Simulation summary

r²SCAN run on chalcopyrite ZnSnN2, +1% biaxial strain in the (001) plane finished: calculated smallest direct gap = 0.335 eV
SevenNet-0 (machine-learned potential) run on rhombohedral V5Cr3 (space group R32) finished: vt (polycrystal) = 2.551 km s⁻¹, ΘD (elastic) = 369.1 K
r2SCAN-L run on Mg2BeS3 (space group Cc) finished: formation energy = -1.42 eV atom⁻¹
revPBE0 run on BeLi2SiTe4 (space group I-4) finished: calculated electronic band gap = 2.93 eV
r²SCAN run on trigonal InAl2PN2 (space group P3m1) finished: calculated density = 4.180 g/cm³, avg. NN distance rNN = 1.982 Å, a-axis lattice constant = 3.486 Å, c-axis lattice parameter = 8.597 Å, average distance from the N site to its 4 nearest neighbors = 2.059 Å
PBEsol+DMFT run on hexagonal Zr2NbN (space group P63/mmc) finished: max. long-lived d moment (PM state) = 0.176 μB, instantaneous d-shell moment (maximum over sites) = 1.798 μB, quasi-particle mass in units of the bare band mass = 1.071
LDA run on trigonal Al3BN3P (space group P3m1) finished: calculated electronic band gap = 1.63 eV
HSE06 run on tetragonal HfV2WO10 (space group P4) finished: V/N = 13.4 Å^3/atom
MACE-MPA-0 (machine-learned potential) run on triclinic CuAgZnSiSTe3 (space group P1), +1.6% biaxial strain in the (001) plane finished: lowest zone-centre optic mode frequency (negative when imaginary) = 43.83 1/cm
LDA run on NbCuIn2 (space group P4/mmm) finished: V/N = 17.0 Å^3/atom
GGA-PBEsol run on Ge3Se4O2 (space group P1) finished: directionally averaged hole effective mass (harmonic mean) = 1.043 m0, G_Hill = 18.05 GPa, aggregate Young's modulus Y (VRH) = 44.63 GPa, Γ-point frequency of the computational cell's topmost phonon branch = 751.8 1/cm, ΔH_mix relative to GeO2 (P3121) and GeSe2 (P3121) = 62.41 meV atom⁻¹, Poisson's ratio νH in the Hill approximation = 0.236
r²SCAN run on trigonal SrCoO6I (space group P312) finished: V/N = 13.2 Å^3/atom
r²SCAN run on monoclinic SbSO3F (space group P21/m) finished: lowest zone-centre optic mode frequency (negative when imaginary) = -33.63 1/cm
HSE06 run on monoclinic Sc2PbGe (space group Pm) finished: V/N = 22.1 Å^3/atom
PET-MAD-S 1.6 (machine-learned potential) run on hexagonal LaScO3 (space group P-6m2), on the lattice of LaYO3 (remark: without LO-TO splitting) finished: highest Γ-point phonon frequency = 604 1/cm
r²SCAN run on L12 Pt3Fe (space group Pm-3m) finished: net spin moment = 1.20 μ_B/atom [experiment: Pt3Fe (disordered fcc, Fm-3m): saturation moment per atom = 1 μB (disordered by cold working, low temperature)]
GGA-PBEsol run on trigonal TiWNi2Zn2 (space group P-3m1) (remark: without LO-TO splitting) finished: highest Γ-point phonon frequency = 315 1/cm
r²SCAN run on ZrW3Ge2 (space group I4mm) finished: formation energy = -0.03 eV atom⁻¹
GGA-PBEsol run on MnHgCl2 (space group C2/m), +2.4% biaxial strain in the (010) plane (remark: doubtful) finished: c-axis lattice parameter = 9.756 Å
r2SCAN-L run on tetragonal TiVC (space group I41md) finished: V/N = 12.0 Å^3/atom
GGA-PBEsol run on tetragonal Rb2AgNbO4 (space group I-4) finished: one-third of the trace of the high-frequency dielectric tensor = 3.527, directionally averaged long-wavelength refractive index = 1.878, optical birefringence (extraordinary minus ordinary) = -0.032
r²SCAN run on tetragonal CeFeGe3 (space group I4mm), at 2.5 GPa finished: lowest zone-centre optic mode frequency (negative when imaginary) = 105.7 1/cm
HSE06 run on cubic inverse perovskite Ca3GeO finished: V/N = 21.0 Å^3/atom [experiment: volume = 21.14 Å³/atom (diffraction)]
BEEF-vdW run on tetragonal MgAg2SiSe4 (space group I-42m) finished: lowest zone-centre optic mode frequency (negative when imaginary) = 35.81 1/cm